* A15 Mo₃Sn (Pm3̄n, No. 223), Ta_Sn, sublattice concentration 1/8: PBEsol substitution energy E_sub 0.17 eV
* Sc₂InN₃ (Pmmm, No. 47), neutral Nᵢ, 24-atom supercell: SOGGA11 net magnetic moment of the simulation cell (spin only) 0.966 μ_B, largest local magnetic moment (spin contribution) 0.222 μ_B
* SrMgCu₁₀ (Pmmm, No. 47), neutral V_Cu (site 2 of 5), 24 atoms per supercell, pure elements as reference: PBEsol formation energy 1.17 eV
* Ta2Ti3Pt3 (Cmmm): LAK DOS within ~0.4 eV of EF 0.902 states/eV per atom
* Ta₂NbMo₂S₁₀ (Cm, No. 8): r²SCAN+D3(BJ) average layer-to-layer distance 6.057 Å
* V3Te2 (I4/mmm), sheet, 2 layers: LDA E_vac − EF 4.12 eV
* SrV₂O₆ (C2/c, No. 15): PBEsol V/N 17.7 Å³/atom; vs experimental value: SrV2O6 (Pnma): volume = 12.49 Å³/atom (diffraction)
* TiAlIr₂Co₈ (P4̄m2, No. 115): PBEsol DOS within ~0.4 eV of EF 1.251 states/eV per atom, spin polarization near EF -55.44 %, largest local magnetic moment (spin contribution) 1.506 μ_B, ΔH_mix relative to TiIrCo₄ (F4̄3m) and AlIrCo₄ (F4̄3m) 1.767 meV atom⁻¹
* Pt2CuAl (Pmmm), Zn substituting for Cu, 1 in 8: r2SCAN DOS within ~0.4 eV of EF 0.222 states/eV per atom
* W₂RuNi (P4/mmm, No. 123), Pd_Ni, sublattice concentration 1/8: r2SCAN DOS within ~0.4 eV of EF 0.557 states/eV per atom
* skutterudite RhP₃, Fe_Rh, sublattice concentration 1/8: r²SCAN+rVV10 substitution energy E_sub 1.08 eV
* CaRuCoSi₂ (I4̄m2, No. 119), Ni_Co, sublattice concentration 1/5: r²SCAN+rVV10 DOS within ~0.4 eV of EF 0.450 states/eV per atom
* KIn₂F₇ (Cmmm, No. 65): HSE06 formation energy -2.74 eV/atom
* Rb₂PdF₃Cl (Amm2, No. 38): r2SCAN formation energy -2.20 eV/atom
* Pt₂Pd(110) surface (I4/mmm, No. 139), 5.9 Å thick layer: HSE06 E_vac − EF 5.50 eV
* Mg₅Au₃ (P6₃/mcm, No. 193): LDA (remark: doubtful) DOS within ~0.4 eV of EF 0.322 states/eV per atom
* In8Te2Se3S3 (Cm), sheet, 2 layers: rVV10 (remark: doubtful) conduction band minimum below the vacuum level 4.74 eV
* Cd₂Hg₃S₂Te₃(112̄0) surface (R3m, No. 160), 4.4 Å thick layer: HSE06 ionisation energy 5.77 eV
* Cs₂Na₃LiAs₂ (Pm, No. 6), neutral V_Cs (site 2 of 2), 32-atom supercell: DD-r²SCANH (remark: doubtful) net magnetic moment of the simulation cell (spin only) 1 μ_B
* CsNiBr₃(112̄0) surface (P6₃/mmc, No. 194), 14.8 Å thick layer: optPBE-vdW conduction band minimum below the vacuum level 4.89 eV
* USAs (P4/nmm), neutral As interstitial, 24-atom cell: PBEsol largest atomic shift in the host crystal 2.025 Å
* Y2NiP (Amm2): PBEsol+DMFT maximum long-time d-shell magnetic moment in the paramagnetic phase 0.043 μ_B, maximum instantaneous local moment of a d shell 1.021 μ_B, ratio of the quasiparticle effective mass to the band mass 1.076
* HfGe3O8 (P2/m), neutral Li interstitial, 48-atom cell: AM05 calculated maximum bandgap in the neighbourhood of the Fermi energy 1.725 eV, calculated ε(lowest unoccupied) − ε(highest occupied) 0.000 eV
* Nb3Mn8Si (P3m1), neutral Nb vacancy (next to 12 Mn and 4 Nb), 36-atom cell: PBEsol+DMFT maximum long-time d-shell magnetic moment in the paramagnetic phase 1.134 μ_B, maximum instantaneous local moment of a d shell 2.378 μ_B
* Ba₂MoO₄ (I4/mmm, No. 139), neutral V_Mo, 35-atom supercell: PBEsol+DMFT maximum long-time d-shell magnetic moment in the paramagnetic phase 0.480 μ_B, maximum instantaneous local moment of a d shell 1.637 μ_B
* PtSbAs(010) surface (P2₁/c, No. 14), 9.4 Å thick layer: r2SCAN γ_surf 1.04 J/m^2
* V₃Au₂ (I4/mmm, No. 139): HSE06 DOS within ~0.2 eV of EF 0.532 states/eV per atom
* Re2STe3 (P-1): r²SCAN+D3(BJ) electron effective mass m* 1.00 m_0
* Ta2NbMoB4 (Amm2), neutral He interstitial, 24-atom cell, from the pure elements: HSE06 (remark: doubtful: it includes the strain energy of another functional's geometry) formation energy 6.36 eV
* Zr₃Zn₄Se (I4/mcm, No. 140), In_Zn, sublattice concentration 1/16: LDA (remark: doubtful: it includes the strain energy of another functional's geometry) substitution energy E_sub 0.36 eV
* Rh2NiInC (P4/mmm), neutral In vacancy, 30-atom cell, from the pure elements: PET-OMat-S (machine-learned potential) formation energy 1.49 eV
* KZnP (P6̄m2, No. 187): r²SCAN+rVV10 V/N 23.9 Å³/atom; vs experimental value: KZnP (P63/mmc): volume = 24.48 Å³/atom (diffraction)